monoclinic LaTaO4 (space group P21/c) by HSE06 => calculated smallest direct band-gap energy Eg,dir 5.17 eV
Ca2AuP (calcium gold phosphide) (space group P21/m, no. 11) by r2SCAN+rVV10 => ΔEf -1.09 eV atom⁻¹
NbZr3CuSr23O32 (space group Amm2, no. 38), spin polarisation off by r²SCAN => crystal density 4.73 g cm⁻³, cohesive energy per atom 5.71 eV atom⁻¹
Bi2Ti4O11 (space group C2/m) by r2SCAN+rVV10 => atomic volume 12.1 Å^3/atom; vs experiment: volume = 12.24 Å³/atom (diffraction)
Sc-Co-Ga compound ScCo2Ga3 (space group Cmcm, no. 63) by r²SCAN => G 54 GPa, Young's modulus 139 GPa
PrPdIn (space group P-62m) by r²SCAN => atomic volume 23.5 Å^3/atom
Ni2V4O9 (nickel vanadium oxide) (space group P-3c1, no. 165) by HSE06 => calculated smallest direct band-gap energy Eg,dir 0.62 eV
LiBaP (lithium barium phosphide) (space group P63/mmc, no. 194) by r²SCAN => G 31 GPa, Young's modulus 75 GPa
BiI3-type vanadium tribromide by r2SCAN+rVV10 => interlayer sliding barrier 1.13 meV/Å^2
InTaSe2 (indium tantalum selenide) (space group P-6m2, no. 187) by r2SCAN+rVV10 => atomic volume 23.4 Å^3/atom
Te3SeO8 (space group P-1) by r2SCAN+D4 => net magnetic moment μ 0.00 μ_B/atom
DyScSb (dysprosium scandium antimonide) (space group P4/nmm, no. 129) by r²SCAN => ΔEf -1.00 eV atom⁻¹
Ti8CrLa7Sb8O48 (space group P312, no. 149) by r2SCANh (remark: the magnetic order is undecided) => maximum atomic magnetic moment μ_max 2.68 Bohr magnetons, Js 0.04 T
silicon monoarsenide (space group P63/mmc, no. 194) by r2SCAN+rVV10 => K0 38 GPa
zirconium mononitride (space group P63/mmc, no. 194) by r²SCAN => K0 254 GPa; vs experiment: ZrN (Fm-3m): bulk modulus = 248 GPa
CaAl2Si2-type Cd2BaAs2, neutral vacant Cd site (Va_Cd) by r²SCAN => vacancy-induced change in total magnetic moment 0.00 Bohr magnetons
Sb4Se3S3 (space group Pmc21), interstitial S by the study of a defect (r2SCAN+rVV10, against HSE06's band edges) => E_f(defect) at EF = (EV + EC)/2 for the most favorable chemical potentials 0.94 eV, midgap interstitial formation energy E_form relative to the elemental phase 0.88 eV
Ga2Si2O7 (space group P-1) by r²SCAN => G 72 GPa, Young's modulus 185 GPa
Hf-Ti-Al compound HfTi2Al4 (space group I4/mmm, no. 139) by r²SCAN => K0 120 GPa
keithconnite (Pd20Te7) by RPBE (remark: +2.30 eV on another face) => Ead of O using RPBE 1.774 eV
Ni4Ta2O9 (nickel tantalum oxide) (space group Pbcn, no. 60) by r²SCAN => crystal density 7.79 g cm⁻³, ΔE vs. competing phases 14 meV per atom, cohesive energy per atom 6.08 eV atom⁻¹
Y-Rh-Ga compound Y2RhGa3 (space group Cm, no. 8), (001) surface by r2SCAN+rVV10 => γ_surf 1.37 J/m2
SnAg2TeS2 (space group Cmc21, no. 36), neutral vacant Ag site (Va_Ag), Ag-rich by r2SCAN+rVV10 => defect formation enthalpy ΔHf 0.73 eV
Lu2ZrO5 (space group C2/c) by derived from HSE06, and from the study of doping limits (r2SCAN, against HSE06's band edges) => energy difference between the n-type and p-type doping limits 2.86 eV
Na-Au compound Na2Au (space group I4/mcm, no. 140), (101) surface by r²SCAN => workfunction 2.72 eV
GdNiSi2 (gadolinium nickel silicide) (space group Cmcm, no. 63), (131) surface by r²SCAN (remark: on (131), O next to Gd, H to Gd and Si) => r2SCAN H2O* dissociation barrier 0.45 eV, ETS for H2O dissociation in r2SCAN -0.421 eV
rankinite (tricalcium disilicate), Ag in an interstitial position (Ag_i) by the study of a defect (r2SCAN, against HSE06's band edges) => E_f(defect) at EF = (EV + EC)/2 for the most favorable chemical potentials 2.22 eV, midgap interstitial formation energy E_form relative to the elemental phase 2.22 eV
AlTbSi2O7 (space group P21/c, no. 14) by r2SCAN+rVV10 => elongation of the Wulff polyhedron 1.282, equilibrium crystal shape (ECS) flatness 1.2, dominant facet family's share of the equilibrium crystal shape (ECS) area 25 %, weighted surface energy of the Wulff shape 1.53 J/m2, formation energy E_f of 5 nm NPs -3.263 eV atom⁻¹, sphericity (Wulff construction) 0.92
SnGe2Si (space group I-42d, no. 122) by r²SCAN => G 49 GPa, Young's modulus 118 GPa
Pu6HfO12 (space group R-3) by r²SCAN => G 68 GPa, Young's modulus 180 GPa
CuHg2InS4 (copper mercury indium sulfide) (space group I-4, no. 82), neutral vacant Cu site (Va_Cu), Cu-rich by r²SCAN => defect formation enthalpy ΔHf 1.13 eV
Li2Ti6O13 (space group C2/m) by HSE06 => ΔEf -3.06 eV atom⁻¹